First-principles data

Q: What does HSE06+D3 give for C10H2F4O2S (P-1)?
A: The cell length a is 5.705 Å, the b is 8.251 Å, the lattice constant c is 10.96 Å, the theoretical density is 1.894 g/cm³ and the mean nearest-neighbour distance is 1.308 Å.
Experiment gives it a = 5.802 Å (single crystal, 120 K, single-crystal X-ray diffraction, on the paper's own axes).

Q: What does r²SCAN give for SnCdPb$_{2}$Te$_{4}$ (P4mm, No. 99) (P4mm-type order, 29% pairs of dissimilar atoms)?
A: The cell length a is 4.538 Å, the lattice constant c is 12.69 Å, the theoretical density is 7.346 g/cm³ and the mean nearest-neighbour distance is 3.085 Å.

Q: What does PBEsol give for InCo$_{6}$Fe$_{5}$ (Immm, No. 71)?
A: The cell length a is 4.016 Å, the b is 5.752 Å, the lattice constant c is 12.06 Å, the theoretical density is 8.914 g/cm³, the mean nearest-neighbour distance is 2.405 Å and the shortest center-to-vertex distance in the Fe coordination polyhedron is 2.379 Å.

Task: estimate the HSE06 result for Al5As4Sb (I-4) (+2.25% uniaxial strain along [001]).
Answer: cell length a 9.060 Å, lattice constant c 5.904 Å, theoretical density 3.813 g/cm³, mean nearest-neighbour distance 2.485 Å, shortest center-to-vertex distance in the As coordination polyhedron 2.466 Å and maximum first-shell bond length around arsenic 2.481 Å

Q: What does r²SCAN give for IrBa$_{4}$O$_{6}$ (R-3c, No. 167)?
A: The cell length a is 10.25 Å, the lattice constant c is 12.62 Å, the theoretical density is 7.260 g/cm³ and the mean nearest-neighbour distance is 2.306 Å.

Q: What does PBEsol give for Pd$_{5}$Mn (Amm2, No. 38) (+1.5% [100] uniaxial strain)?
A: The cell length a is 4.537 Å, the b is 8.142 Å, the lattice constant c is 4.718 Å, the theoretical density is 11.19 g/cm³, the mean nearest-neighbour distance is 2.708 Å and the shortest center-to-vertex distance in the Pd coordination polyhedron is 2.703 Å.

Task: estimate the r²SCAN result for IrNiGe$_{2}$ (P2$_{1}$/c, No. 14) (under biaxial strain of -2.25% in the (001) plane).
Answer: cell length a 6.696 Å, b 5.979 Å, lattice constant c 5.640 Å, theoretical density 11.65 g/cm³, mean nearest-neighbour distance 2.385 Å and shortest center-to-vertex distance in the Ge coordination polyhedron 2.350 Å

Task: estimate the r²SCAN result for SnIn$_{2}$Se (Fdd2, No. 43).
Answer: cell length a 9.025 Å, b 9.029 Å, lattice constant c 13.03 Å, theoretical density 5.347 g/cm³ and mean nearest-neighbour distance 2.779 Å

Q: What does r²SCAN give for SnIn$_{4}$C$_{2}$Se (P-6m2, No. 187)?
A: The cell length a is 3.585 Å, the lattice constant c is 13.74 Å, the theoretical density is 7.395 g/cm³ and the mean nearest-neighbour distance is 2.559 Å.

Task: estimate the PBEsol result for TiSiO4 (Pmmm) (-2% biaxial strain in the (001) plane).
Answer: cell length a 2.741 Å, b 6.135 Å, lattice constant c 6.335 Å, theoretical density 4.362 g/cm³, mean nearest-neighbour distance 1.812 Å and shortest center-to-vertex distance in the Ti coordination polyhedron 1.864 Å

Task: estimate the PBEsol result for double perovskite NbYBa$_{2}$O$_{6}$ (-0.5% [111] uniaxial strain).
Answer: cell length a 8.401 Å, theoretical density 6.190 g/cm³, mean nearest-neighbour distance 2.203 Å, shortest center-to-vertex distance in the O coordination polyhedron 1.986 Å, maximum first-shell bond length around oxygen 2.214 Å and mean transverse strain ε$_{trans}$ 0.154 %
In experiments on unstrained NbYBa2O6 (Fm-3m), a = 8.432 Å (diffraction). In experiments on unstrained NbYBa2O6 (Fm-3m), the density is 6.11 g/cm³.

Q: What does r²SCAN give for Al$_{7}$InAs$_{7}$P (Cm, No. 8) (under biaxial strain of -3% in the (100) plane)?
A: The cell length a is 13.57 Å, the b is 3.908 Å, the lattice constant c is 13.54 Å, the theoretical density is 4.027 g/cm³, the mean nearest-neighbour distance is 2.405 Å and the shortest center-to-vertex distance in the P coordination polyhedron is 2.340 Å.